First-principles data

Within DFT (LDA), ZrNbN2 [I41/amd] (+3% biaxial strain in the (001) plane, other dimensions held) is found to have a mean distance to the nearest neighbour of 2.210 Å, a shortest distance from Nb to its first shell of neighbours of 2.201 Å and a longest distance from Nb to its first shell of neighbours of 2.289 Å.
As measured, SnO2 (Pbcn) has a band gap of 3.74 eV (film, optical transmission). Within HSE03, α-PbO2-type tin dioxide is found to have a calculated smallest direct gap of 2.832 eV.
WAs2 [P63/mmc] was studied in DFT-PBEsol, where its volume equals 19.2 Å³ per atom.
Within WC, ordered Cd<sub>0.25</sub>Mg<sub>0.75</sub>O [Cm] (strained +3.6% in shear between [010] and [001]) is found to have an energy relative to the unstrained cell of 1.699 meV/atom and a shear stress of 1.149 GPa.